DFT results

Within DFT-PBEsol, BiNaSe2 (11-20) in R3m (film thickness 9.8 Å) is found to have an IP of 5.2 eV.
wurtzite BN (10-10) (film thickness 11.1 Å) was studied in DFT (LDA), where its IP equals 6.8 eV.
A 2D sheet of SnSSe in Cm (1-layer-thick film) was studied in PBE+D3 (remark: doubtful), where its IP equals 6.3 eV.
A 2D sheet of GeCr2SiSe6 in R3 (2-layer) was studied in HSEsol (remark: doubtful), where its IP equals 6.3 eV.
The (010) surface of TiO2 in Pnma (3.8 Å film) was studied in hybrid DFT (HSE06), where its IP equals 8.9 eV. Experimentally, TiO2 (phase not stated) has an ionisation energy of 7.3 eV.
Within MS2, hexagonal GeO2 (0001) (film thickness 9.6 Å) is found to have an IP of 8.5 eV.
wurtzite GaSb (11-20) (film thickness 10.8 Å) was studied in r²SCAN+D4, where its IP equals 4.9 eV. Experiment gives GaSb (F-43m) an ionisation energy of 4.76 eV.
Within SCAN, the (100) surface of GaAlAs2 in Pmn21 (4.0 Å film) is found to have an IP of 5.7 eV.
A 2D sheet of SnO in Pmn2_1 (2-layer) was studied in hybrid DFT (HSE06), where its IP equals 5.8 eV. In the lab, SnO (P4/nmm) shows an ionisation energy of 4.65 eV (film, p-type, measured in air, photoelectron spectroscopy in air).
Within PBE+D4, Al2PAs (11-20) in R3m (film thickness 3.9 Å) is found to have an IP of 5.8 eV.
A 2D sheet of Ga2SeS was studied in DFT (LDA) (remark: doubtful), where its IP equals 6.2 eV.
Cu2O (111) in Pn-3m (film thickness 7.3 Å) was studied in DFT (LDA), where its IP equals 5.2 eV. When it is measured, the ionisation energy is 5.54 eV (cuprite, simple cubic, (111) face, 300 K, photoemission with 6 eV laser light).
A 2D sheet of In2SSe2 in Cm (1-layer-thick film) was studied in HSE06@PBE (remark: doubtful), where its IP equals 6.7 eV.
Cs2ClBr (10-10) in R-3m (film thickness 4.4 Å) was studied in DFT-PBEsol, where its IP equals 5.2 eV.
Within DFT-PBEsol, Bi2O2Se (100) in I4/mmm (film thickness 3.9 Å) is found to have an IP of 5.0 eV. When Bi2O2Se (I4/mmm) is measured, the ionisation energy is 5.1 eV (n-type, valence band level).
Within HSE06@PBE, the (010) surface of InAl2Sb3 in Imm2 (20.2 Å film) is found to have an IP of 5.0 eV.
Within HSE06@PBE, a 2D sheet of Sn2SSe in Pmc2_1 (3-layer) (remark: doubtful) is found to have an IP of 4.7 eV.
A 2D sheet of TiHf2S6 in C2/m (2-layer) was studied in PBE+D3(BJ), where its IP equals 6.1 eV.
A 2D sheet of ZnI2 in P4_2/nmc (1-layer-thick film) was studied in DFT (LDA), where its IP equals 6.0 eV.
The (11-20) surface of CaHCl in P63/mmc (7.7 Å film) was studied in PW91, where its IP equals 4.9 eV.
Within DFT-PBE, 3C-SiC (110) in F-43m (H-terminated 7.7 Å slab) is found to have an IP of 5.1 eV.
Within DFT-PBEsol, a 2D sheet of ScSbSTe2 (remark: doubtful) is found to have an IP of 4.1 eV.
Within HSE06@PBE, ZnCdMg2O4 (110) in P4mm (film thickness 4.4 Å) is found to have an IP of 6.3 eV.
The (010) surface of HfZrO4 in P21/m (3.6 Å film) was studied in DFT-PBEsol, where its IP equals 6.1 eV.